Q: What does PBEsol give for AuAsO₂ (P2₁/m, #11) ((001)-plane biaxial strain: +0.8%)?
A: The theoretical direct band gap is 1.750 eV.

Task: estimate the HSE06+D3 result for CO₂ (Pnma, #62) (under 2 GPa pressure).
Answer: theoretical direct band gap 8.624 eV

Q: What does HSE06 give for rhombohedral Al₄C₃ ([11̄00] axis strained uniaxially by -0.5%)?
A: The theoretical direct band gap is 2.918 eV.

Q: What does HISS give for Cs₂InGaH₄ (Amm2, #38)?
A: The theoretical direct band gap is 1.704 eV.

Task: estimate the vdW-DF-C09 result for BiSCl (P21/m).
Answer: theoretical direct band gap 1.663 eV
In experiments on BiSCl (Pnma), the band gap is 1.89 eV (experimental value quoted from Springer Materials).

Q: What does HSE06 give for AlSb ((111)-plane biaxial strain: +1%)?
A: The theoretical direct band gap is 1.973 eV.
In experiments on unstrained AlSb (F-43m), the smallest direct gap is 2.22 eV (300 K).

Q: What does HSE06 give for AcSBr (P4/nmm) (-2.4% uniaxial strain along [001])?
A: The theoretical direct band gap is 4.426 eV, the E(ε) − E(0) is 4.556 meV atom⁻¹ and the tension-positive uniaxial stress is -1.895 GPa.

Task: estimate the HLE16 result for CdHOBr (P63mc).
Answer: theoretical direct band gap 3.182 eV

Q: What does CAM-B3LYP give for Hf₂S₃Se (Pm, #6) ((100)-plane biaxial strain: -1.5%)?
A: The theoretical direct band gap is 4.141 eV.

Q: What does HSE06 give for orthorhombic perovskite BiInO₃ (Pna2₁, #33) ((010)-plane biaxial strain: +1.5%)?
A: The theoretical direct band gap is 4.381 eV.

Task: estimate the B3LYP result for SnHg₄Se₅ (I4̄, #82).
Answer: theoretical direct band gap 1.800 eV

Q: What does RS-DDH give for InAlN₂ (R3m, #160)?
A: The theoretical direct band gap is 1.840 eV.
When Al0.5In0.5N (alloy, wurtzite, P63mc) is measured, the optical gap is 2.56 eV (film, sputtered on sapphire, degenerate n-type 10^20-10^21 cm-3, Burstein-Moss shifted).

Task: estimate the HSEsol+SOC result for SrCaZnTeO6 (Cm).
Answer: theoretical direct band gap 4.003 eV, Voigt–Reuss–Hill shear modulus 37.05 GPa, aggregate Young's modulus Y (VRH) 102.8 GPa, Hill-averaged Poisson ratio 0.386, aggregate compressional wave velocity VP 5.867 km/s and shear sound speed (polycrystalline) 2.524 km/s

Q: What does HSE06 give for Mo2SSeTe2 (R3m) (+1.2% biaxial strain in the (0001) plane)?
A: The theoretical direct band gap is 1.184 eV.

Q: What does HSE06 give for Ge3N4 (P31c) (+1.2% biaxial strain in the (11-20) plane)?
A: The theoretical direct band gap is 3.729 eV.

Q: What does HSE06+D3(BJ) give for MgTe (R3̄m, #166) ((0001) plane strained biaxially by +1%, remaining dimensions unchanged)?
A: The theoretical direct band gap is 2.786 eV.
Experimentally, unstrained MgTe (F-43m) has a band gap of 3.5 eV (quoted in the Experimental column of Table 1).

Q: What does r2SCAN+SOC give for BeMgSn₂As₄ (I4̄2m, #121)?
A: The theoretical direct band gap is 0.456 eV.

Q: What does HSE06 give for Li₅PS (P4/mmm, #123) ([001] axis strained uniaxially by +0.8%)?
A: The theoretical direct band gap is 2.892 eV.

Q: What does vdW-DF-cx give for matlockite-type BaFCl (P4/nmm, #129) (+2.4% [001]/[110] shear strain)?
A: The theoretical direct band gap is 5.813 eV.

Task: estimate the HSE06+D3(BJ) result for HfSnS4 (P-3m1) (+0.5% biaxial strain in the (0001) plane).
Answer: theoretical direct band gap 2.591 eV

Q: What does TPSSh give for Pb₂SnSTe₂ (P3m1, #156) ((0001)-plane biaxial strain: +1.6%)?
A: The theoretical direct band gap is 0.770 eV, the E(ε) − E(0) is 2.940 meV atom⁻¹ and the mean in-plane stress (negative in compression) is 1.006 GPa.

Task: estimate the HSE06 result for K₃AgO₂ (Ibam, #72).
Answer: theoretical direct band gap 3.107 eV

Q: What does SOGGA give for AlSiS₃ (P3̄1m, #162) (at the lattice parameters of InSiS₃)?
A: The theoretical direct band gap is 2.219 eV.

Q: What does SOGGA11-X give for β-TeO₃ ((0001)-plane biaxial strain: -1%)?
A: The theoretical direct band gap is 5.231 eV, the E(ε) − E(0) is 1.530 meV atom⁻¹ and the mean in-plane stress (negative in compression) is -1.702 GPa.